Calculated properties

We ran r2SCAN+rVV10 and r2SCAN on CuAlTe2 (I-42d) and found that its mean electronic permittivity is 8.59.
When In2GeS (I-42d) is calculated with r2SCAN+rVV10 and r2SCAN, the mean electronic permittivity is 11.93.
We ran r²SCAN on Cu2ZnSnSeS3 (P1) and found that its mean electronic permittivity is 10.09.
When monoclinic AgO is calculated with r²SCAN, the mean electronic permittivity is 19.57.
We ran r²SCAN on Ca3La4O9 (R3) and found that its mean electronic permittivity is 3.82.
When YVO4 (I41/amd) is calculated with r²SCAN, the mean electronic permittivity is 4.00, the mean static permittivity is 10.9, the mean polar phonon is 66 meV and the mean phonon is 49 meV. Measurements on YVO4 (I41/amd) find a static permittivity of 9.9 (polycrystal, microwave dielectric measurement).
When BaAgAs (P-6m2) is calculated with r2SCAN+rVV10 and r2SCAN, the mean electronic permittivity is 12.65.
We ran r2SCAN+rVV10 and r2SCAN on Ca3As2P (P-62m) and found that its mean electronic permittivity is 8.49.